At the r²SCAN level, YRhCu4 (Cmmm) shows a bulk modulus B_0 of 141 GPa.
According to r²SCAN, Ca3MnN3 (P63/m) has a bulk modulus B_0 of 88 GPa.
According to r²SCAN, MoNiTi3 (Cmcm) has a bulk modulus B_0 of 159 GPa.
According to r²SCAN, indium niobate (Pnc2) has a bulk modulus B_0 of 166 GPa. Experiment gives InNbO4 (wolframite, P2/c) a bulk modulus of 179 GPa.
At the r²SCAN level, Ag2F6MgSr (P21/c) shows a bulk modulus B_0 of 74 GPa.
At the r²SCAN level, Ba2Mn2S5 (P4/mmm) shows a bulk modulus B_0 of 54 GPa.
According to r²SCAN, SSn3Ti5 (P63/mcm) has a bulk modulus B_0 of 121 GPa.
At the r2SCAN+rVV10 level, K2PdTe2 (Immm) shows a bulk modulus B_0 of 27 GPa.
At the r2SCAN+rVV10 level, CFeY2 (Immm) shows a bulk modulus B_0 of 69 GPa.
At the r²SCAN level, Th3PN3 (R-3) shows a bulk modulus B_0 of 108 GPa.
According to r2SCAN+U, Fe4GeO8 (C2/m) has a bulk modulus B_0 of 164 GPa.
At the r2SCAN+rVV10 level, As2Ba5O2 (Fmmm) shows a bulk modulus B_0 of 41 GPa.
At the r²SCAN level, BaGaGeH (P3m1) shows a bulk modulus B_0 of 49 GPa.
According to r²SCAN, Fe2Pd7 (Fmmm) has a bulk modulus B_0 of 180 GPa.
At the r²SCAN level, NSc3Si (P4/mbm) shows a bulk modulus B_0 of 123 GPa.
According to r²SCAN, Mo2Si6W (C222) has a bulk modulus B_0 of 228 GPa.
According to r²SCAN, Mg3S2Se (Cc) has a bulk modulus B_0 of 56 GPa.
At the r²SCAN level, ZrAg5 (C2/m) shows a bulk modulus B_0 of 106 GPa.
According to r2SCAN+rVV10, AuCoTe4 (P2/m) has a bulk modulus B_0 of 41 GPa.
According to r²SCAN, MgZrIn (Amm2) has a bulk modulus B_0 of 78 GPa.
At the r²SCAN level, Au4BaLa (P6/mmm) shows a bulk modulus B_0 of 62 GPa.
At the r²SCAN level, As4MnRh3 (Pm) shows a bulk modulus B_0 of 119 GPa.
According to r2SCAN+U, perovskite potassium nickel trifluoride (Pm-3m) has a bulk modulus B_0 of 86 GPa. Experimentally, KNiF3 (Pm-3m) has a bulk modulus of 85 GPa (from the measured elastic constants of Rousseau et al. 1974).
According to r²SCAN, Zr4CoAg (P4/mmm) has a bulk modulus B_0 of 111 GPa.